tetragonal Cd1 P2 [I4₁22, no. 98]
functional: HSE06 hybrid DFT
calculated band gap: 1.4 eV
measured: Cd1 P2 (P43212): band gap = 2.02 eV (single crystal, 293 K)

hexagonal Ir3 Si2 U1 [P6/mmm, no. 191]
functional: DFT (PBE)
calculated band gap: 0.0 eV